According to PBE, nitrogen substituting for oxygen (site 1 of 2) in TiSiO4 (C2) (biaxially strained by +0.5% in the (110) plane ({100} in cubic notation), 4.17% replaced by nitrogen) has a net spin magnetization integrated over the cell of 1 μ_B and a largest atomic spin magnetic moment of 0.528 μ_B. At the PBE level, a (110) slab of rock-salt TiC (Fm-3m) (thickness t = 9.2 Å) shows a work function φ of 3.77 eV. As measured, it has a work function of 3.7 eV ((110) face). According to PBEsol, a (100) slab of YFe2Si2 (I4/mmm) (thickness t = 7.8 Å) (remark: doubtful) has a work function φ of 4.45 eV. At the r²SCAN level, a (110) slab of Mo (thickness t = 4.4 Å) (remark: doubtful: it includes the strain energy of another functional's geometry) shows a surface energy per unit area of 2.91 J/m². In the lab, Mo (bcc, Im-3m) shows a mean surface energy of 2.2 J/m². According to MEAM (force field), a (0001) slab of omega-phase Ti (thickness t = 6.5 Å) has a surface energy per unit area of 1.87 J/m². When Ti (phase not stated) is measured, the mean surface energy is 1.69 J/m² (at melting point). At the PW91+SOC level, a (010) slab of ordered Zr0.5Ti0.5Si (P21/m) (thickness t = 7.4 Å) shows a DOS near E_F (about ±0.2 eV) of 0.608 states/eV per atom. At the PBEsol level, Cr2Te3 (R-3) shows a magnetic moment of 1.21 μB per atom. As measured, CrTe1.5 (alloy, P-31c) has a saturation moment per atom of 0.72 μB (5 K, magnetisation isotherm). At the PBE level, MgZn3O4 (P-43m) shows a bulk modulus B of 126 GPa. According to r²SCAN, the (11-20) surface of ScP (P63/mmc) (3.7 Å film) (remark: doubtful: it includes the strain energy of another functional's geometry) has a surface energy per unit area of 1.19 J/m². At the PBE level, tetragonal TlInTe2 shows a lattice parameter along the a axis of 8.702 Å and a cell parameter along the c axis of 7.306 Å. Experimentally, it has a = 8.494 Å. At the PBE level, the (11-20) surface of RbScO2 (P63/mmc) (8.2 Å film) shows a conduction band minimum below the vacuum level of 1.01 eV. At the LDA (VWN) level, InSbSe3 (R3m) shows a conduction-band effective mass of 0.22 m_0.